DFT results

According to DFT-LDA, the (100) surface of PdPt (P4/nmm) (4.1 Å film) has a DOS within ~0.2 eV of EF of 2.516 states/eV per atom.
At the DFT-LDA level, the (311) surface of PdAl2 (Fm-3m) (7.1 Å film) shows a DOS within ~0.2 eV of EF of 0.459 states/eV per atom.
According to DFT (PBE), the (11-20) surface of delafossite PdCoO2 (R-3m) (4.3 Å film) has a DOS within ~0.2 eV of EF of 0.894 states/eV per atom.
At the DFT (PBE) level, NbSe2 (P63/mmc) shows a DOS within ~0.2 eV of EF of 0.858 states/eV per atom.
At the DFT (PBEsol) level, CoPtSi₂ (Pmc2₁) shows a DOS within ~0.2 eV of EF of 0.226 states/eV per atom.
According to DFT-LDA, a NiCuSe₂S₂(110) slab (P2/m) (11.6 Å thick) has a DOS within ~0.2 eV of EF of 0.593 states/eV per atom.
At the r2SCAN meta-GGA level, a TiMo₂(001) slab (Fmmm) (6.6 Å thick) shows a DOS within ~0.2 eV of EF of 1.086 states/eV per atom.
At the vdW-DF2 level, a (110) film of ScInN2 (about 9 Å thick ({100} on the underlying cubic axes), with Ga for the outermost Sc) shows a DOS within ~0.2 eV of EF of 0.096 states/eV per atom.
At the DFT-LDA level, a rock-salt hafnium nitride(001) slab (Fm3̄m) (11.2 Å thick) shows a DOS within ~0.2 eV of EF of 0.322 states/eV per atom.
According to rVV10, a 2D sheet of AgCdSb₃ (I4mm) (3 monolayers) has a DOS within ~0.2 eV of EF of 0.480 states/eV per atom.
At the DFT (PBEsol) level, GeSi2C2Sn (I-4m2) shows a DOS within ~0.2 eV of EF of 0.186 states/eV per atom.
At the DFT (PBEsol) level, an α-molybdenum disilicide(001) slab (7.8 Å thick) shows a DOS within ~0.2 eV of EF of 0.513 states/eV per atom.
At the DFT-LDA level, BaCu₂As₂ (I4/mmm) shows a DOS within ~0.2 eV of EF of 0.459 states/eV per atom.
At the DFT-LDA level, MnCoNi₂ (Pmmm) (remark: not the ground state) shows a DOS within ~0.2 eV of EF of 1.123 states/eV per atom, a spin polarisation of the electronic states near the Fermi level of 4.29 % and a largest on-site spin moment of 2.813 Bohr magnetons.
At the DFT-LDA level, a WVO₄(010) slab (Cmmm) (13.5 Å thick) shows a DOS within ~0.2 eV of EF of 0.582 states/eV per atom.
At the DFT (PBEsol) level, a (0001) surface slab of CoNi₂ (film thickness ~12 Å, {111}-oriented with respect to the parent cubic axes, Pt in place of the outermost Ni) shows a DOS within ~0.2 eV of EF of 1.146 states/eV per atom, a spin polarisation of the electronic states near the Fermi level of -70.10 % and a largest on-site spin moment of 1.769 Bohr magnetons.
At the DFT-LDA level, ferric oxide (Fe₂O₃) (R3̄c) shows a DOS within ~0.2 eV of EF of 0.899 states/eV per atom, a spin polarisation of the electronic states near the Fermi level of -86.06 % and a largest on-site spin moment of 0.978 Bohr magnetons. When it is measured, the ordered moment is 4.22 μB (powder, for Fe, neutron diffraction).
According to DFT (PBEsol), a (0001) surface slab of Li₅In₄ (film thickness ~9 Å, {111}-oriented with respect to the parent cubic axes, Na in place of the outermost Li) (remark: doubtful) has a DOS within ~0.2 eV of EF of 0.363 states/eV per atom.
According to LDA (VWN), a V₂Mn(0001) slab (P3̄m1) (13.0 Å thick) (remark: doubtful) has a DOS within ~0.2 eV of EF of 0.992 states/eV per atom.
According to r2SCAN meta-GGA, a (001) surface slab of CaBi₂ (thickness t ≈ 9 Å) (remark: doubtful) has a DOS within ~0.2 eV of EF of 0.416 states/eV per atom.
According to DFT (PBEsol), a Heusler VMn₂Al(110) slab (Fm3̄m) (6.1 Å thick) (remark: doubtful) has a DOS within ~0.2 eV of EF of 0.967 states/eV per atom, a spin polarisation of the electronic states near the Fermi level of -24.40 % and a largest on-site spin moment of 2.384 Bohr magnetons.
At the DFT (PBEsol) level, a (311) slab of copper (Cu) (Fm3̄m) (4.3 Å thick) shows a DOS within ~0.2 eV of EF of 0.350 states/eV per atom.
According to r2SCAN meta-GGA, a Ti₂RuCu(110) slab (P4/mmm) (8.6 Å thick) has a DOS within ~0.2 eV of EF of 0.836 states/eV per atom.
At the DFT-LDA level, a (110) slab of nickel monosilicide (NiSi) (Pmmn) (6.6 Å thick) shows a DOS within ~0.2 eV of EF of 0.301 states/eV per atom.